Calculated properties

Task: estimate the PBE result for D03 LaMg3.
Answer: E_f -0.14 eV/atom
As measured, LaMg3 (Fm-3m) has a formation enthalpy of -53.6 kJ/mol.

Task: estimate the PBEsol result for rock-salt strontium sulfide in Fm-3m.
Answer: hole effective mass (harmonic mean over directions) 0.502 m0, Hill-averaged shear modulus G_H 34.66 GPa, Young's modulus E in the Hill approximation 85.47 GPa, single-crystal elastic constant C11 123.0 GPa and single-crystal elastic constant C12 18.56 GPa

Task: estimate the PBEsol result for L12 Pt3Sn in Pm-3m (at 2 GPa).
Answer: ρ(300 K) 51.4 uOhm cm
Experimentally, Pt3Sn (Pm-3m) has a resistivity of 162 μΩ cm (film, 60 nm, 295 K, DC transport on a Hall bar).

Q: What does PBEsol give for magnesium antimonide in P-3m1 (+2% strain applied along the [11-20] axis)?
A: The mean atomic volume is 26.0 Å³ per atom.
Experiment gives unstrained Mg3Sb2 (P-3m1) a volume of 26.18 Å³/atom (diffraction).

Task: estimate the HSE06@PBE result for ordered AlP0.5As0.5 in P-4m2 (-1% (001) biaxial strain).
Answer: computed band gap 1.82 eV

Q: What does MACE-MPA-0 (machine-learned potential) give for TiMoHfC in P6_3mc?
A: The mean atomic volume is 14.9 Å³ per atom.

Q: What does RPBE give for B1 niobium carbide (at a pressure of 1.5 GPa)?
A: The electronic DOS in a window of about ±0.2 eV centered on the Fermi energy is 0.375 states/eV per atom, the Fermi velocity averaged over the Fermi surface is 7.966 10⁵ m/s, the isotropically averaged Drude plasma energy is 7.413 eV and the ρ_0λ averaged over transport directions is 7.209 10⁻¹⁶ Ω m².

Task: estimate the PBEsol result for Hf2RuC in P6_3/mmc.
Answer: ρ(300 K) 35.4 uOhm cm

Q: What does SCAN give for CsCl-type CsI in Pm-3m?
A: The electron effective mass m* is 0.30 m0.
As measured, CsI (Pm-3m) has an electron mass of 0.42 m_e (CsCl type, band mass, not polaron mass).

Task: estimate the rev-vdW-DF2 result for boron nitride in F-43m.
Answer: bulk elastic modulus 375 GPa
In the lab, BN (F-43m) shows a bulk modulus of 369 GPa (cubic).

Task: estimate the PBE result for strontium disilicide in P-3m1.
Answer: lowest zone-center optical phonon frequency (negative if imaginary) 146.5 cm^-1

Task: estimate the PBE result for 3C-silicon carbide in F-43m (-3% axial strain along [001] at fixed cross-section).
Answer: computed band gap 1.02 eV
When unstrained SiC (β (cubic, diamond-type), F-43m) is measured, the band gap is 2.2 eV.

Task: estimate the PBEsol result for Ga3PBi2 in I-4m2.
Answer: mean atomic volume 27.4 Å³ per atom

Q: What does HSE06@PBE give for ordered Ga0.5Al0.5N in P4/mmm (at a pressure of 5 GPa)?
A: The computed lowest direct bandgap is 3.638 eV.

Task: estimate the revPBE+D3(BJ) result for ordered Mg0.5Hg0.5S in P-4m2.
Answer: hole effective mass (harmonic mean over directions) 0.410 m0

Task: estimate the rev-vdW-DF2 result for cubic zirconium carbide (+2.25% (001) biaxial strain).
Answer: mean atomic volume 13.3 Å³ per atom
In the lab, unstrained ZrC (Fm-3m) shows a volume of 12.98 Å³/atom (298 K, diffraction).